Compound	Space group	System	Theory	Average volume per atom [Å³/atom]	expt.
orthorhombic Lu₃O₇Ta	C222₁, orthorhombic	-	r2SCANh	13	-
Sr2BN2F	Pnma	-	DFT-r2SCAN	16	volume = 16.40 Å³/atom (diffraction)
TaTe2	Pmma	no spin	r2SCAN+rVV10	27	TaTe2 (C2/m): volume = 26.32 Å³/atom (diffraction)
tetragonal FeMoO₇Sr₃	I4mm, tetragonal	-	r2SCAN+U	13	-
betaII-Li₂O₄SiZn	-	-	DFT-PBE	10	-
monoclinic Ba₂Hf₃O₈	C2/m, monoclinic	-	r2SCANh	16	-
rhombohedral CdFeO₃	R-3c, rhombohedral	-	r2SCAN+U	11	-
cubic Ge₃O₈Zn₂	P4₃32, cubic	-	DFT-r2SCAN	11	volume = 10.65 Å³/atom (diffraction)